Simulation summary

YCaCs$_2$I$_6$ in P$\bar{6}$m2, species: I, start: crystal by r2SCAN meta-GGA => relative mass loss Δm/m$_0$ for the first I removal step 11.0 %
CsSbS$_2$ in C2/c by r2SCAN+rVV10 => atomic volume 35.5 Å³/atom [measured: CsSbS2 (P21/c): volume 32.64 Å³/atom (diffraction)]
rock-salt RbH in Fm$\bar{3}$m by HSE06 hybrid DFT => calculated E$_g$ 3.91 eV [measured: optical gap 4.91 eV (at an unstated temperature, by optical transmission)]
MgCeN$_2$ in R$\bar{3}$m by HSE06 hybrid DFT => calculated E$_g$ 2.46 eV
TlFeCl6 in R-3 by r2SCAN+U+rVV10 => calculated minimum direct energy gap 1.60 eV
Ni$_3$Tb$_2$Sb$_4$ in P$\bar{4}$m2 by r2SCAN meta-GGA => mass density 8.62 g/cm3, electronic DOS g(E$_F$) 0.451 per eV per atom
Nb$_3$CsSe$_6$ in P6$_3$22 by r2SCAN meta-GGA => maximum on-site magnetic moment 0.41 μB, magnetisation μ$_{0M}$ 0.00 T, absolute spin polarisation at the Fermi level 0.0 %, energy change from FM to the most stable non-FM ordering 0.0 meV per magnetic atom
HfGeBr$_6$ in P312 by HSE06+D3 => heat of formation -1.19 eV/atom
Sn$_2$InAgS$_6$ in P$\bar{3}$1m by HSE06 hybrid DFT => atomic volume 23.4 Å³/atom
CoMnCaGe$_2$ in P4/mmm by r2SCAN meta-GGA => heat of formation -0.44 eV/atom
Ti$_2$BiNaO$_6$ in R3 by r2SCAN meta-GGA => atomic volume 11.8 Å³/atom
Ca2BN2Cl in R-3m by r2SCAN meta-GGA => heat of formation -1.75 eV/atom
Sm$_4$Ra$_3$O$_9$ in P$\bar{6}$ by r2SCAN meta-GGA => mass density 7.71 g/cm3, decomposition energy ΔE$_d$ (compound minus competing phases) 114 meV/atom
SnCuPd$_2$ in Fm$\bar{3}$m by the RPA on formation and cohesion (on PBEsol's orbitals) => atomisation energy per atom within the random phase approximation (RPA) 3.83 eV/atom
MnHgS$_2$ in R3m by HSE06 hybrid DFT => calculated E$_g$ 1.63 eV
VMgO$_2$ in R$\bar{3}$m by DFT (PBE) => mass density 4.64 g/cm3, decomposition energy ΔE$_d$ (compound minus competing phases) 171 meV/atom, atomisation energy per atom 5.45 eV/atom
VCuS$_2$ in P31m by r2SCAN meta-GGA => atomic volume 16.3 Å³/atom
Fe$_2$CuSr$_3$O$_8$ in Pmmm by r2SCAN meta-GGA => maximum on-site magnetic moment 3.21 μB, magnetisation μ$_{0M}$ 0.00 T, absolute spin polarisation at the Fermi level 0.0 %, energy change from FM to the most stable non-FM ordering -6 meV per magnetic atom
HgTl$_2$SiTe$_4$ in C222 by r2SCAN+rVV10 => calculated E$_g$ 0.29 eV
Mn$_2$CaBaGe$_2$ in P4/nmm by r2SCAN meta-GGA => mass density 4.94 g/cm3, decomposition energy ΔE$_d$ (compound minus competing phases) 10 meV/atom, atomisation energy per atom 3.63 eV/atom, electronic DOS g(E$_F$) 0.08 per eV per atom
scheelite NbYO$_4$ by DFT (PBE) => mass density 5.37 g/cm3, decomposition energy ΔE$_d$ (compound minus competing phases) -87 meV/atom, atomisation energy per atom 7.11 eV/atom [measured: density 5.7 g/cm³ (fergusonite, tetragonal, natural mineral)]
ordered inverse spinel TiMg$_2$O$_4$ by HSE06 hybrid DFT => heat of formation -3.02 eV/atom [measured: TiMg2O4 (Fd-3m): formation enthalpy -2164 kJ/mol (298 K)]
BaAu2O2 in I41/amd by HSE06 hybrid DFT => calculated E$_g$ 2.63 eV
TcLi$_2$F$_6$ in P$\bar{3}$1m by r2SCAN meta-GGA => maximum on-site magnetic moment 1.75 μB, magnetisation μ$_{0M}$ 0.00 T, energy change from FM to the most stable non-FM ordering -1 meV per magnetic atom
Ru$_6$GdLaC$_2$ in Fm$\bar{3}$m by r2SCAN meta-GGA => shear modulus G 119 GPa, elastic modulus 302 GPa
Mo$_2$Cs$_3$F$_9$ in R3m by r2SCAN+U => mass density 4.51 g/cm3, decomposition energy ΔE$_d$ (compound minus competing phases) 31 meV/atom
GaAuO$_2$ in P6$_3$/mmc by r2SCAN meta-GGA => net magnetic moment μ 0.00 μ_B/atom
GaZrRh$_2$ in Fm$\bar{3}$m by DFT (PBE) => heat of formation -0.84 eV/atom
(CH5N)(C2N2S4) in P1 by r2SCAN+D4 => net magnetic moment μ 0.00 μ_B/atom
NaCa2LaS4 in Cmmm by r2SCAN+rVV10 => atomic volume 23.9 Å³/atom
NpFe2Ge2 in C2/m by r2SCAN meta-GGA => mass density 9.52 g/cm3, decomposition energy ΔE$_d$ (compound minus competing phases) -16 meV/atom, atomisation energy per atom 4.64 eV/atom, electronic DOS g(E$_F$) 0.51 per eV per atom
SnCuO$_3$ in Cc by r2SCAN meta-GGA => maximum on-site magnetic moment 0.65 μB, magnetisation μ$_{0M}$ 0.00 T, energy change from FM to the most stable non-FM ordering -9 meV per magnetic atom